Computed values

PET-OMAD-S (machine-learned potential) predicts that SnGe2Si2 in R3m, no. 160 (biaxial ε∥ = -1.2%, (0001) plane) has a volume of 23.2 Å³ per atom.
LDA+U gives manganese(II) iodide (MnI2) in P-3m1, no. 164 (at 8 gigapascals) (remark: not the ground state; without LO-TO splitting) a highest zone-center phonon frequency of 224 cm⁻¹.
Experiment gives CuWO4 (P-1) a formation enthalpy of -1105 kJ/mol (298 K). DFT-PBE gives triclinic copper tungstate a formation energy of -1.59 eV per atom.
MACE-MPA-0 (machine-learned potential) gives a two-dimensional crystal of Hf2SSe2Te (under an in-plane biaxial strain of -0.8%) an energy relative to the unstrained cell of 1.109 meV/atom and a mean in-plane stress, positive in tension of -0.543 N/m.
DFT-PBEsol predicts that LaScGaN3 in I4mm has a volume of 13.4 Å³ per atom.
AM05 gives Pb2SeTe in R-3m, no. 166 (at 2 gigapascals) a lowest optical phonon at the zone centre (negative if imaginary) of 61.03 cm⁻¹.
In experiments on NiPS3 (C2/m), a = 5.808, b = 10.095, c = 6.63 Å (powder X-ray diffraction, on the paper's own axes). rev-vdW-DF2 predicts that nickel phosphorus trisulfide (NiPS3) in C2/m, no. 12 has a density of 3.407 g/cm³, a mean distance to the nearest neighbour of 2.124 Å, a lattice constant a of 5.786 Å, a lattice constant b of 10.03 Å, a lattice constant c of 6.531 Å and a β of the conventional cell of 107.0 °.
DFT (LDA) predicts that a two-dimensional crystal of TiSnS2Se2 has a work function of 6.08 eV.
MACE-MPA-0+D3(BJ) (machine-learned potential) predicts that GaAl3O6 in R-3, no. 148 (R-3 ordering, 12% unlike pairs) has an energy relative to the R3 order of 2.992 meV/atom.
DFT-PBE gives Ag3Bi2PS6 in P-3m1, no. 164 a lattice constant a of 3.903 Å, a lattice constant c of 19.03 Å, a density of 6.382 g/cm³ and a mean distance to the nearest neighbour of 2.732 Å.
DFT (LDA) gives InGaNAs in R3m, no. 160 (biaxial ε∥ = -2%, (0001) plane) a density of states within about 0.2 eV of the Fermi level of 0.124 states/eV per atom.
DFT-r2SCAN predicts that WMo2ReS8 in P-6m2, no. 187 has a density of states within about 0.4 eV of the Fermi level of 0.241 states/eV per atom.
DFT (LDA) predicts that a sheet of SnSSe has a mean in-plane Young's modulus of the sheet of 66.98 N/m.
DFT-PBE gives MnVO4 in Cmmm a longest distance from V to its first shell of neighbours of 1.920 Å.
rev-vdW-DF2 gives Pd2Se3S in P2_1, no. 4 (biaxial ε∥ = +1%, (001) plane) a lattice constant a of 5.836 Å, a lattice constant b of 5.933 Å, a lattice constant c of 7.195 Å, a density of 6.422 g/cm³, a mean distance to the nearest neighbour of 2.365 Å and a shortest distance from Pd to its first shell of neighbours of 2.393 Å.
Measurements on Ti (hcp, P63/mmc) find a bulk modulus of 107 GPa (polycrystal). DFT-PBE gives fcc titanium a bulk modulus of 108 GPa.
MACE-MPA-0 (machine-learned potential) gives Pt4PdNi3Si8 in Pm, no. 6 (remark: without LO-TO splitting) a highest zone-center phonon frequency of 409 cm⁻¹.
In experiments on LaAs (Fm-3m), the bulk modulus is 92 GPa. DFT-PBE predicts that rock salt lanthanum arsenide in Fm-3m, no. 225 has a bulk modulus of 66 GPa.
MACE-MPA-0+D3(BJ) (machine-learned potential) predicts that VSnS4 in P3m1, no. 156 has an elastic constant C44 of 5.41 GPa and a Poisson's ratio (Hill average) of 0.325.
Experimentally, unstrained Sr3Fe2O5Br2 (I4/mmm) has a volume of 16.56 Å³/atom (diffraction). PBE+D3(BJ) predicts that Sr3Fe2O5Br2 in I4/mmm, no. 139 (uniaxially strained by +0.75% along [001]) has a volume of 16.5 Å³ per atom.
DFT-PBE gives HfZrTaN3 in P-3m1, no. 164 a formation energy of -1.44 eV per atom.
DFT-PBE gives bismuth oxyselenide (Bi2O2Se) in I4/mmm, no. 139 (at 4.5 gigapascals) a change in volume of -5.113 %.
PBE0@PBE predicts that Zn8S7Se in P3m1 (+1% uniaxial strain along [0001]) has a computed smallest direct gap of 3.578 eV.
PET-OMAD-S (machine-learned potential) gives Sn2PbSi in Pmm2, no. 25 (uniaxially strained by +0.75% along [010]) a volume of 32.2 Å³ per atom.
DFT-PBE gives NaLaHf2O6 in Fm-3m, no. 225 a computed smallest direct gap of 2.698 eV.
DFT-PBE predicts that Mn2PCl in Cm (+1.2% biaxial strain in the (001) plane) has a net magnetic moment of 0.00 μB per atom.
DFT-PBEsol gives Ru3Ir in Imm2, no. 44 (+1.6% biaxial strain in (100), no Poisson relaxation) a density of states within about 0.2 eV of the Fermi level of 0.835 states/eV per atom, a mean Fermi velocity of 5.780 10⁵ m/s, an energy relative to the unstrained cell of 18.00 meV/atom and a mean in-plane stress, positive in tension of 12.92 GPa.
DFT-PBEsol predicts that manganese orthotellurate (Mn3TeO6) in R-3, no. 148 (remark: not the ground state) has a net magnetic moment of 1.50 μB per atom.
GFN1-xTB (tight binding) predicts that Ga3AlIn2N6 in P31m, no. 157 has an elastic constant C44 of 33.86 GPa, a Poisson's ratio (Hill average) of 0.301, a Vickers hardness (empirical estimate) of 6.300 GPa, a longitudinal speed of sound in a polycrystal of 5.208 km/s, a transverse speed of sound in a polycrystal of 2.779 km/s and an elastic Debye temperature of 382.7 K.
MEAM (force field) gives Fe2CoNi in P4/mmm, no. 123 (remark: without LO-TO splitting) a highest zone-center phonon frequency of 282 cm⁻¹.
rev-vdW-DF2 gives CdSiF6 in P4/mmm, no. 123 a volume of 17.4 Å³ per atom.
As measured, unstrained TiO2 (phase not stated) has a band gap of 3.2 eV. GW (G0W0@PBE) predicts that titanium dioxide (TiO2) in Fd-3m, no. 227 (-2.4% strain along [001], no Poisson relaxation) has a computed band gap of 5.48 eV.